Simulation summary

DFT-HSE06 run on NaMnMoN3 [Cc] finished: net moment = 0.00 μB/atom
DFT-r2SCAN run on NaBF4 [P6_222] finished: volume = 13.6 Å³/atom; vs experiment: NaBF4 (Cmcm): volume 12.11 Å³/atom (diffraction)
DFT-PBE run on hexagonal LaBr3 finished: density = 4.86 g/cm³, energy above competing phases = -317 meV/atom, cohesive energy = 4.11 eV/atom; vs experiment: density 5.07 g/cm³, cohesive energy 4.32 eV per atom (heats of formation)
DFT-r2SCAN run on SrIrO4 (strontium iridium oxide) [P2/c] finished: largest atomic moment = 0.86 μB, magnetisation = 0.00 T, lead of parallel spins over the best other order = -232 meV per magnetic atom